{"formula": "monoclinic HI₃", "sg": "#11", "case": "P = 1.5 GPa", "xc": "r²SCAN+D3(BJ)", "calculated smallest direct gap [eV]": 0.573}
{"formula": "triclinic ordered LiAl₀.₅Ga₀.₅SeTe", "sg": "#1", "xc": "revPBE0", "calculated smallest direct gap [eV]": 2.253}
{"formula": "monoclinic ordered SnSe₀.₇₅Te₀.₂₅", "sg": "#6", "xc": "HSE06", "calculated smallest direct gap [eV]": 1.110}
{"formula": "tetragonal LiAgIn₂Se₄", "sg": "#82", "case": "+2% biaxial strain in (100), no Poisson relaxation", "xc": "PBE0", "calculated smallest direct gap [eV]": 2.344}
{"formula": "rhombohedral Cs₄RbCuSb₂", "sg": "#166", "case": "uniaxial strain ∥ [11̄00]: -1%", "xc": "HLE17", "calculated smallest direct gap [eV]": 1.456}
{"formula": "cubic H₈N₂ClF", "sg": "#216", "xc": "HSE06", "calculated smallest direct gap [eV]": 7.094}
{"formula": "Pb2ZnO2Cl2", "sg": "C2/m", "case": "+3% biaxial strain in the (001) plane", "xc": "HSE06", "calculated smallest direct gap [eV]": 3.485}
{"formula": "monoclinic C₆Cl₂N₂S₄", "sg": "#14", "case": "(001) biaxial strain, ε = +2.4%", "xc": "DD-PBE0", "calculated smallest direct gap [eV]": 2.192}
{"formula": "tetragonal CaTiO3", "sg": "I4/mcm", "case": "-2.25% uniaxial strain along [001], other dimensions held", "experiment": "unstrained CaTiO3 (orthorhombic perovskite, Pnma): smallest direct gap 3.5 eV (Gamma-Gamma, approximate)", "xc": "HSE06", "calculated smallest direct gap [eV]": 3.886, "hole mass (harmonic mean over directions) [m_e]": 1.729, "energy relative to the unstrained cell [meV/atom]": 8.150, "uniaxial stress, positive in tension [GPa]": -10.12}
{"formula": "rhombohedral YSc₄N₅", "sg": "#166", "xc": "r2SCAN", "calculated smallest direct gap [eV]": 1.183}
{"formula": "trigonal BeZn₅Se₂Te₄", "sg": "#156", "xc": "evGW0@r²SCAN", "calculated smallest direct gap [eV]": 2.129}
{"formula": "SbAs7O12", "sg": "P1", "xc": "HSE06+D3(BJ)", "calculated smallest direct gap [eV]": 3.826}
{"formula": "triclinic C₁₀H₈Br₂F₂Sb₂Pt", "sg": "#2", "xc": "HSE03+SOC", "calculated smallest direct gap [eV]": 0.602}
{"formula": "rhombohedral ordered Cd₀.₄Zn₀.₆S₀.₂Te₀.₈", "sg": "#160", "xc": "PBEsol", "remark": "doubtful: the gap is so narrow that the bands may be crossed or inverted", "calculated smallest direct gap [eV]": 0.135}
{"formula": "orthorhombic Sc₂Se₂Te", "sg": "#71", "case": "(001) biaxial strain, ε = -1%", "xc": "HSE06", "calculated smallest direct gap [eV]": 2.033, "hole mass (harmonic mean over directions) [m_e]": 0.242, "energy relative to the unstrained cell [meV/atom]": 2.128, "mean in-plane stress, positive in tension [GPa]": -1.280}
{"formula": "TlSbSe", "sg": "Cm", "xc": "SCAN0", "calculated smallest direct gap [eV]": 1.333}
{"formula": "9R-zinc sulfide", "experiment": "ZnS (sphalerite, F-43m): band gap 3.6 eV (at Γ)", "xc": "revTPSS", "calculated smallest direct gap [eV]": 2.332}
{"formula": "hexagonal xenon (Xe)", "sg": "#194", "case": "P = 2 GPa", "experiment": "Xe (Fm-3m) at ambient pressure: band gap 9.28 eV (experimental value quoted from Haensel et al.)", "xc": "r²SCAN+D3(BJ)", "calculated smallest direct gap [eV]": 7.142}
{"formula": "MgAl10O16", "sg": "R3m", "xc": "evGW0@r²SCAN", "calculated smallest direct gap [eV]": 8.043}
{"formula": "rhombohedral Ag₂HfWO₆", "sg": "#146", "xc": "LDA", "calculated smallest direct gap [eV]": 1.926}
{"formula": "trigonal TiPt₂S₃Se₃", "sg": "#156", "case": "with the lattice vectors of HfPt₂S₃Se₃", "xc": "r²SCAN+D3(BJ)", "remark": "doubtful: the gap is so narrow that the bands may be crossed or inverted", "calculated smallest direct gap [eV]": 0.374}
{"formula": "rhombohedral ordered Cd₀.₄Zn₀.₆S₀.₂Se₀.₈", "sg": "#160", "xc": "HSE06", "calculated smallest direct gap [eV]": 1.838}
{"formula": "rhombohedral YCuSTe", "sg": "#166", "xc": "optB88-vdW", "calculated smallest direct gap [eV]": 1.367}
{"formula": "tetragonal yttrium tantalate (YTaO₄)", "sg": "#115", "case": "P = 5 GPa", "experiment": "YTaO4 (C2/c) at ambient pressure: optical gap 5.0 eV (single crystal, absorption edge from Tauc plots of polarized transmittance)", "xc": "GW (G0W0@LDA)", "calculated smallest direct gap [eV]": 4.398}